## Ta (Im3̄m)
r2SCAN results
cell volume per atom: 18 Å³/atom
experiment: volume = 18.06 Å³/atom (diffraction)

## 2H-SnS₂, +0.8% equibiaxial strain in (0001)
MACE-MPA-0+D3(BJ) (machine-learned potential) results
cell volume per atom: 22 Å³/atom

## zinc-blende AlAs (F-43m), -1% uniaxial strain along [111]
GFN1-xTB (tight binding) results
cell volume per atom: 22 Å³/atom
experiment: unstrained AlAs (F-43m): volume = 22.67 Å³/atom (diffraction)

## NiAs-type SnCu (P6₃/mmc), -1.2% equibiaxial strain in (0001)
r2SCAN results
cell volume per atom: 18 Å³/atom
experiment: unstrained SnCu (P63/mmc): volume = 19.33 Å³/atom (diffraction)

## Na₃LiI₄ (Pm3̄m)
PBEsol results
cell volume per atom: 31 Å³/atom

## B1 PbS, at 1.5 gigapascals
LAK results
cell volume per atom: 27 Å³/atom
experiment: PbS (Fm-3m) at ambient pressure: volume = 25.91 Å³/atom (150 K, diffraction)

## Be (P6₃/mmc), at 1.5 gigapascals
PBEsol results
cell volume per atom: 8 Å³/atom
experiment: Be (P63/mmc) at ambient pressure: volume = 8.11 Å³/atom (diffraction)

## Al (Fm-3m), at 20 GPa
MACE-MPA-0 (machine-learned potential) results
cell volume per atom: 14 Å³/atom
experiment: Al (Fm-3m) at ambient pressure: volume = 16.60 Å³/atom (diffraction)

## hexagonal LiO (P63/mmc), at 1.5 GPa
PBEsol results
cell volume per atom: 8 Å³/atom
experiment: LiO (P63/mmc) at ambient pressure: volume = 8.47 Å³/atom (diffraction)

## A15 V₃Sb
PET-OMAD-S (machine-learned potential) results
cell volume per atom: 14 Å³/atom
experiment: volume = 14.71 Å³/atom (diffraction)

## Li4HCl3 (Pm-3m)
PBE results
cell volume per atom: 16 Å³/atom

## wurtzite BeO (P6₃mc)
PBE+D3(BJ) results
cell volume per atom: 7 Å³/atom
experiment: volume = 6.90 Å³/atom (diffraction)

## Pd (Fm-3m)
PBE results
cell volume per atom: 15 Å³/atom
experiment: volume = 14.71 Å³/atom (diffraction)

## GaAl2P2As (P3m1), +3% biaxial strain in the (0001) plane
PBEsol results
cell volume per atom: 22 Å³/atom

## TaMo (Pm3̄m)
r2SCAN results
cell volume per atom: 17 Å³/atom

## cubic BAs (F-43m), at 8 GPa
GFN1-xTB (tight binding) results
cell volume per atom: 12 Å³/atom
experiment: BAs (F-43m) at ambient pressure: volume = 13.63 Å³/atom (diffraction)

## AlInN₂ (R3̄m)
WC results
cell volume per atom: 11 Å³/atom

## CaSi₂Ge₂ (P3̄m1)
PBEsol results
cell volume per atom: 21 Å³/atom

## TiWN (P3m1)
WC results
cell volume per atom: 12 Å³/atom

## HfZrC₂ (I4₁/amd)
PET-MAD-S 1.6 (machine-learned potential) results
cell volume per atom: 13 Å³/atom

## rock-salt BaTe
PBEsol results
cell volume per atom: 42 Å³/atom
experiment: volume = 42.62 Å³/atom (diffraction)

## rock-salt CaSe (Fm-3m), +0.75% uniaxial strain along [001]
optB88-vdW results
cell volume per atom: 26 Å³/atom

## ScAuGe (P63mc)
r2SCAN results
cell volume per atom: 19 Å³/atom
experiment: volume = 18.34 Å³/atom (diffraction)

## A15 Mo₃Ga
LDA results
cell volume per atom: 14 Å³/atom
experiment: volume = 15.05 Å³/atom (2 K, diffraction)

## PtCu3 (Pm-3m), at 6 GPa
MEAM (force field) results
cell volume per atom: 12 Å³/atom

## BaGaGeH (P3m1)
LDA results
cell volume per atom: 20 Å³/atom

## In2AlAs2Sb (I-4m2)
PBEsol results
cell volume per atom: 28 Å³/atom

## B2 RuAl
r2SCAN results
cell volume per atom: 13 Å³/atom
experiment: volume = 13.39 Å³/atom (diffraction)

## LaAuSn (P6₃mc)
PET-OMat-S (machine-learned potential) results
cell volume per atom: 26 Å³/atom

## Mo (Im3̄m)
PBE results
cell volume per atom: 16 Å³/atom
experiment: volume = 15.59 Å³/atom (diffraction)

## TaWMoN₃ (P3m1)
optB86b-vdW results
cell volume per atom: 10 Å³/atom

## cubic perovskite CsHgF₃ (Pm3̄m), at 2.5 gigapascals
PET-OMAD-S (machine-learned potential) results
cell volume per atom: 18 Å³/atom
experiment: CsHgF3 (Pm-3m) at ambient pressure: volume = 19.09 Å³/atom (diffraction)